Simulation summary

- Cs2AuCuTeSe (C2/m), 2 + 2 superlattice: DFT-PBEsol (remark: doubtful) m_h* (harmonic average over directions) 0.394 m₀
- NiAs-type BaO: B1WC calculated energy gap 3.7 eV [measured: BaO (Fm-3m): band gap 3.95 eV]
- Al₂Se₃ (Imm2): DFT-PBEsol heat of formation -0.8 eV atom⁻¹ [measured: Al2Se3 (phase not stated): formation enthalpy -135 kcal/mol (298 K)]
- BiNbO₄ (Cmc2₁): DFT (r2SCAN) calculated energy gap 2.7 eV [measured: BiNbO4 (phase not stated): band gap 3.5 eV]
- LiYbAg₂SbP (P-3m1), (2,2) superlattice: hybrid DFT (HSE06) calculated energy gap 0.0 eV
- SrMg₂AsP (Cmmm), (1,1) superlattice: TASK calculated energy gap 1.5 eV
- TaIr3 (P63/mmc): LAK (remark: doubtful: it includes the strain energy of another functional's geometry) heat of formation -0.8 eV atom⁻¹
- Hf₂Sn (I4/mcm): DFT-PBEsol optical reflectivity at a wavelength of 589 nm 45.89 %, RI at 589 nm 3.506, RI at 193 nm 1.951, optical extinction coefficient at a wavelength of 193 nm 2.880